formula & space group & case & theory & remark & result & experiment \\
\hline
NiSb & P6$_{3}$/mmc & initial structure: wurtzite & DFT-LDA & - & electronic density of states near the Fermi level (within about 0.2 eV) 0.665 states/eV per atom; ΔE relative to P63/mmc 374.3 meV/atom & - \\
Cd$_{7}$MgSe$_{3}$Te$_{5}$ & Cm & under uniaxial strain of +0.5% in the [010] direction & PET-OMAD-S (machine-learned potential) & - & strain energy 0.095 meV/atom; tension-positive uniaxial stress 0.188 GPa & - \\
GeSi$_{2}$O$_{6}$ & C222 & under uniaxial strain of +2% in the [010] direction & rigid-ion Morse (force field) & - & cell volume per atom 15 Å3/atom & - \\
β-Sb$_{2}$O$_{3}$ & - & +1% biaxial strain parallel to (010), zero out-of-plane strain & DFT (PBEsol) & - & average distance from each atom to its closest neighbor 2.023 Å; shortest Sb–X distance (X in the first shell) 2.014 Å; longest Sb–X distance (X = first-shell neighbor) 2.060 Å & - \\
TiZrO$_{4}$ & Pmmn & - & DFT-LDA & - & heat of formation -3.6 eV/atom & TiZrO4 (alloy, Pbcn): formation enthalpy -2024 kJ/mol (298 K, oxide-melt solution calorimetry) \\
Mn2PtNi5 & Pmmm & +2% uniaxial strain along [100], other dimensions held & DFT (PBEsol) & - & electronic density of states near the Fermi level (within about 0.2 eV) 1.049 states/eV per atom; spin polarization ratio near the Fermi energy 10.49 %; largest atomic spin magnetic moment 3.166 Bohr magnetons; strain energy 3.501 meV/atom; tension-positive uniaxial stress 5.741 GPa & - \\
Bi3V3N8 & Pm & -2.4% uniaxial strain along [100] & DFT (PBE) & - & cell volume per atom 17 Å3/atom & - \\
Fe$_{2}$NF & P$\bar{4}$m2 & pressurized to 5 GPa & DFT (PBEsol) & - & cell volume per atom 9 Å3/atom & - \\
TiZrPb$_{2}$O$_{6}$ & P4mm & +2.4% biaxial strain parallel to (001), zero out-of-plane strain & SevenNet-l3i5 (machine-learned potential) & - & strain energy 13.34 meV/atom; average in-plane normal stress (+ tensile, − compressive) 5.856 GPa & - \\
Mn3S2Se & I-4m2 & spins ferromagnetic & revPBE & - & cell volume per atom 25 Å3/atom & - \\
ZrTi2NiSi4 & Pm & - & PET-OMat-S (machine-learned potential) & without LO-TO splitting & highest optical phonon frequency at Γ 459 cm^-1 & - \\
Nb$_{4}$Ta$_{2}$C$_{3}$ & P$\bar{3}$m1 & under uniaxial strain of -0.75% in the [1$\bar{1}$00] direction & SevenNet-l3i5 (machine-learned potential) & - & cell volume per atom 14 Å3/atom & - \\
LiRhO2 & Fd-3m & - & revPBE & - & cell volume per atom 10 Å3/atom & - \\
IrRu3O8 & Cmmm & - & DFT (PBE) & - & theoretical density 8.046 g cm⁻³; average distance from each atom to its closest neighbor 1.961 Å; unit-cell parameter a 6.397 Å; b 6.399 Å; c 6.286 Å; Ir-site bond length averaged over the 6 nearest neighbours 2.000 Å & - \\
wurtzite CdS & - & - & SevenNet-l3i5+D3(BJ) (machine-learned potential) & - & cell volume per atom 25 Å3/atom & volume 25.12 Å³/atom (diffraction) \\
Cu$_{2}$GePAs & P4mm & - & DFT (PBE) & doubtful & electronic density of states near the Fermi level (within about 0.2 eV) 0.364 states/eV per atom & - \\